DFT results

[DFT-LDA] CuAu-I GaAlAs2, -3% [100] uniaxial strain: theoretical lowest direct band-gap energy E_dir = 0.902 eV
[r2SCAN+rVV10] SrHCl (space group No. 129): theoretical lowest direct band-gap energy E_dir = 4.343 eV
[GGA-PBE] LaLuAl2O6 (space group No. 146), biaxial ε∥ = -0.5%, (0001) plane: theoretical lowest direct band-gap energy E_dir = 5.158 eV
[DFT-LDA] TiSn2S6 (space group No. 164), under biaxial strain of +2.4% in the (0001) plane, other dimensions fixed: theoretical lowest direct band-gap energy E_dir = 0.355 eV
[HSE] cubic diamond (C), biaxial ε∥ = +1.5%, (111) plane: theoretical lowest direct band-gap energy E_dir = 6.721 eV; vs experiment: unstrained C (diamond, Fd-3m): smallest direct gap = 7.3 eV
[GGA-PBE] LaBiAl2O6 (space group No. 121), biaxial ε∥ = -0.75%, (001) plane: theoretical lowest direct band-gap energy E_dir = 2.636 eV
[GW (G0W0@PBE)] SiSn (space group No. 186): theoretical lowest direct band-gap energy E_dir = 0.619 eV
[DFT-LDA] B3N2P (space group No. 44), -0.8% [100] uniaxial strain: theoretical lowest direct band-gap energy E_dir = 0.380 eV
[HSEsol] SnSe2, 2D slab: theoretical lowest direct band-gap energy E_dir = 1.821 eV
[GGA-PBEsol] InGa2Al3N6 (space group No. 8): theoretical lowest direct band-gap energy E_dir = 1.953 eV
[GGA-PBE] GeSi2N4 (space group P21/m), +1.6% biaxial strain in the (001) plane: theoretical lowest direct band-gap energy E_dir = 3.492 eV
[DFT-LDA] Ta2O5 (space group No. 55): theoretical lowest direct band-gap energy E_dir = 2.729 eV; vs experiment: Ta2O5 (Amm2): band gap = 4.0 eV (powder, diffuse reflectance)
[PBE+D3(BJ)] GeSi3O8 (space group C2), +1.6% biaxial strain in the (001) plane, other dimensions held: theoretical lowest direct band-gap energy E_dir = 4.975 eV
[GW (G0W0@PBE)] SiGe (space group No. 187): theoretical lowest direct band-gap energy E_dir = 0.780 eV
[r2SCAN0] Hf2PtNiGe2 (space group No. 115), biaxial ε∥ = -1%, (001) plane: theoretical lowest direct band-gap energy E_dir = 1.703 eV
[revTPSS] Sn3GeO8 (space group No. 12), biaxial ε∥ = -3%, (001) plane: theoretical lowest direct band-gap energy E_dir = 1.603 eV
[GFN1-xTB (tight binding)] SiC (space group No. 186), biaxial ε∥ = +0.8%, (0001) plane: theoretical lowest direct band-gap energy E_dir = 2.983 eV; vs experiment: unstrained SiC (3C, F-43m): smallest direct gap = 6.0 eV (298 K)
[HSE] CdZn2Al2O6 (space group R3m): theoretical lowest direct band-gap energy E_dir = 2.190 eV
[HSE] LaGaAl2O6 (space group No. 146): theoretical lowest direct band-gap energy E_dir = 5.499 eV
[HSE06@PBE] Al2CS (space group R3m): theoretical lowest direct band-gap energy E_dir = 2.768 eV
[WC] beta-HGaO2 (space group Pmn21), +2% biaxial strain in the (001) plane: theoretical lowest direct band-gap energy E_dir = 2.956 eV; vs experiment: HGaO2 (α, orthorhombic, Pnma): optical gap = 5.27 eV (direct allowed, sol-gel film on quartz annealed at 300 C, UV-VIS absorption)
[GGA-PBEsol] Ga2Sb4Te9, sheet: theoretical lowest direct band-gap energy E_dir = 0.283 eV
[r²SCAN] Zn2SSe (space group No. 115), biaxial ε∥ = +1.6%, (110) plane: theoretical lowest direct band-gap energy E_dir = 1.909 eV
[GFN1-xTB (tight binding)] Ge3Si (space group No. 166) (remark: doubtful: the gap is so narrow that the bands may be crossed or inverted): theoretical lowest direct band-gap energy E_dir = 0.620 eV